How well do first-principles methods describe LiBi4Ta3O14 (C2/c)?

Band gap: calculated: CAM-B3LYP 7.33 eV; r2SCAN+D3(BJ) 3.67 eV; WC 3.24 eV; OFR2 3.30 eV; DFT (PBEsol) 3.17 eV; HSE06 hybrid DFT 4.45 eV; r2SCAN meta-GGA 3.70 eV | expt.: 3.5 eV (UV-visible spectra)
Static dielectric constant: calculated: r2SCAN+D3(BJ) 66.57; r2SCAN meta-GGA 68.75; DFT (PBEsol) 72.9 | expt.: 65.1 (polycrystal, 97.6% dense, microwave TE01δ dielectric resonator)